According to rMS-RPBEl, MnAu4Ag (space group P4/mmm) (remark: not the ground state) has a density of states within about 0.4 eV of the Fermi level of 0.322 states/eV per atom, a spin polarisation near the Fermi level of -14.16 % and a largest spin moment on one atom of 4.154 μB.

According to MS2, Ru substituting for Zr in ZrGeO4 (space group C2/c) (1 in 4) has a net spin moment of the cell of 2 μB and a largest spin moment on one atom of 1.487 μB.

According to DFT-PBEsol, MgTiO3 (space group P-1) has a volume of 14.2 Å³/atom. Experiment gives MgTiO3 (R-3) a volume of 10.25 Å³/atom (diffraction).

According to MS0, the (100) surface of MgCdZn3Te5 (space group Imm2) (8.8 Å film) (remark: doubtful: it includes the strain energy of another functional's geometry) has a surface energy of 0.29 J/m2.

At the MACE-MPA-0 (machine-learned potential) level, Al<sub>3</sub>GaAs<sub>3</sub>Sb (space group Cm, #8) shows a highest zone-centre vibration of the computed cell of 333.5 cm⁻¹ and an energy of mixing from Ga4As3Sb and Al4As3Sb in the Pm structure of -2.158 meV/atom.

At the DFT-PBEsol level, O substituting for F in TlMnAlF6 (space group P312) (1 in 18) shows a calculated widest gap near the Fermi level of 0.979 eV and a calculated gap between filled and empty levels of 0.979 eV.

At the DFT-PBEsol level, a (001) film of PdAu2Cu2Zn2 (about 12 Å thick (on the ordered crystal's own axes), with Ag for the outermost Au) (remark: doubtful) shows a density of states within about 0.2 eV of the Fermi level of 0.289 states/eV per atom.

At the DFT (LDA) level, the (1 0 0) facet of IrRh<sub>2</sub>Zn (space group I4/mmm, #139) (film 3.8 angstroms in thickness) shows a density of states within about 0.2 eV of the Fermi level of 1.216 states/eV per atom.

According to DFT-PBEsol, Pd<sub>Pt</sub> (next to 8 Al and 2 Cu) in RhPt<sub>2</sub>CuAl<sub>8</sub> (space group P422, #89) (1 in every 4 substituted) has a density of states within about 0.4 eV of the Fermi level of 0.412 states/eV per atom.

At the HSEsol level, the (10-10) facet of YNi<sub>2</sub>Ge (space group P6<sub>3</sub>/mmc, #194) (film 7.0 angstroms in thickness) (remark: doubtful: it includes the strain energy of another functional's geometry) shows a surface energy of 2.08 J/m2.

According to HSEsol, the (1 1 0) facet of CaSiN<sub>2</sub> (space group I-42d, #122) (film 3.7 angstroms in thickness) (remark: doubtful: it includes the strain energy of another functional's geometry) has a surface energy of 1.69 J/m2.

At the revPBE0 level, BaSrAgSb (space group F-43m, #216) shows an onset of strong absorption (10 per μm) of 1.409 eV, a reflectance at 589 nm of 73.14 %, a refractive index at 589 nm of 0.834, an extinction coefficient at 589 nm of 3.009, a refractive index at 193 nm of 1.285 and an extinction coefficient at 193 nm of 2.067.

At the DFT-PBEsol level, V<sub>Zn</sub><sup>0</sup> in ZnGa<sub>2</sub>S<sub>2</sub>Te<sub>2</sub> (space group P1, #1) (35-atom cell, chemical potentials of the pure elements) shows a defect formation energy of 1.98 eV.

At the DFT (r2SCAN) level, Si substituting for P (site 1 of 2) in Ba3In2P4 (space group C2/c) (1 in 16) shows a net spin moment of the cell of 1 μB and a largest spin moment on one atom of 0.347 μB.

At the hybrid DFT (HSE06) level, the (1 0 0) facet of Cd<sub>5</sub>S<sub>2</sub>Se<sub>3</sub> (space group C2, #5) (film 9.5 angstroms in thickness) shows a calculated smallest direct gap of 1.877 eV.

At the DFT (LDA) level, WSnF<sub>5</sub> (space group C2/c, #15) shows a bulk modulus of 48 GPa.

According to rSCAN, F<sub>O</sub> (6-fold site) in La<sub>2</sub>O<sub>3</sub> (space group C2/m, #12) (-1% (11-20) epitaxial strain, dopant fraction 1/18) (remark: doubtful: it includes the strain energy of another functional's geometry) has a substitution energy of 0.69 eV.

According to hybrid DFT (HSE06), the (1 1 0) facet of LaSc<sub>2</sub>Al<sub>3</sub> (space group P4/mmm, #123) (film 9.8 angstroms in thickness) has a calculated band gap of 0.00 eV.

According to DFT (r2SCAN), the (1 1 0) facet of Sr<sub>4</sub>AuGa (space group P4/mmm, #123) (film 5.4 angstroms in thickness) has a work function of 2.51 eV.

At the DFT-PBEsol level, Lu<sub>Nb</sub> in ζ-Nb<sub>2</sub>O<sub>5</sub> (1 in every 8 substituted) shows a net spin moment of the cell of 2 μB and a largest spin moment on one atom of 0.586 μB.

According to hybrid DFT (HSE06), the (1 1 0) facet of V<sub>5</sub>W<sub>4</sub>Cr (space group P4/mmm, #123) (film 8.5 angstroms in thickness) has a density of states within about 0.2 eV of the Fermi level of 0.659 states/eV per atom.

At the hybrid DFT (HSE06) level, AgZn2BO4 (space group I-42m) shows a calculated band gap of 2.12 eV.

According to SevenNet-l3i5 (machine-learned potential), Al<sub>2</sub>TaNbO<sub>8</sub> (space group Cm, #8) has an energy of formation of -2.85 eV/atom.

At the hybrid DFT (HSE06) level, the (11-20) facet of Cd<sub>4</sub>ZnSeTe<sub>4</sub> (space group R3m, #160) (film 6.7 angstroms in thickness) shows an ionization energy of 5.83 eV.